First-principles data

compound  symmetry  system  functional  remark  result  experimental value
rhombohedral LuAl$_3$O$_6$ (lutetium aluminum oxide)  R$\bar{3}$  -  r²SCAN  -  calculated electronic band gap 5.46 eV  -
rhombohedral ordered CuSn$_{0.5}$Ge$_{0.5}$O$_3$  R3  -  r²SCAN  -  largest single-site spin moment (m$_{max}$) 0.707 μB  -
cubic In$_2$S (indium sulfide)  Pn$\bar{3}$m  -  PW91  doubtful: it includes the strain energy of another functional's geometry  ΔE$_f$ 0.32 eV atom⁻¹  -
beta-LiPb  Pm-3m  -  r²SCAN  -  mean atomic volume 22.1 Å^3/atom  volume 21.84 Å³/atom (diffraction)
orthorhombic Hf$_2$ZrNbN$_4$ (hafnium zirconium niobium nitride)  Cmmm  -1.5% uniaxial strain along [001]  GGA-PBEsol  -  mean atomic volume 11.2 Å^3/atom  -
SnGeSi10  Cm  -2% biaxial strain in the (100) plane  AM05  doubtful: the gap is so narrow that the bands may be inverted  harmonic average of the effective mass of holes over crystal directions 0.207 m_0  -
Rb2SnBrClI4  I4mm  on the lattice of Cs2SnBrClI4  GGA-PBEsol  doubtful: the gap is so narrow that the bands may be inverted  electron effective mass m* 0.25 m_0  -
ordered W$_{0.5}$Mo$_{0.5}$SSe  -  2D sheet, -0.8% biaxial strain in its plane  GFN1-xTB (tight binding)  -  E$_{strain}$ 1.399 meV atom⁻¹; average in-plane stress (tensile positive) -0.934 N/m  -
GeCO4  C2  -  GGA-PBE  -  electron effective mass m* 0.71 m_0  -
rhombohedral ordered GeHf$_{0.5}$Zr$_{0.5}$O$_3$  R3m  -  GGA-PBEsol  -  electron effective mass m* 0.69 m_0  -
orthorhombic HfSiO$_4$  Cmmm  +3% shear strain between [010] and [100]  GGA-PBE  -  harmonic average of the effective mass of holes over crystal directions 1.806 m_0; E$_{strain}$ 2.103 meV atom⁻¹; shearing stress (τ) 2.136 GPa  -
rhombohedral ScGa$_2$AlO$_6$ (scandium gallium aluminum oxide)  R3  -  GGA-PBE  -  density 5.012 g cm⁻³; ⟨d$_{NN}$⟩ 1.939 Å; cell parameter a 5.072 Å; cell length c 13.71 Å; ⟨d⟩ from the Sc site to its 6 NNs 2.133 Å  -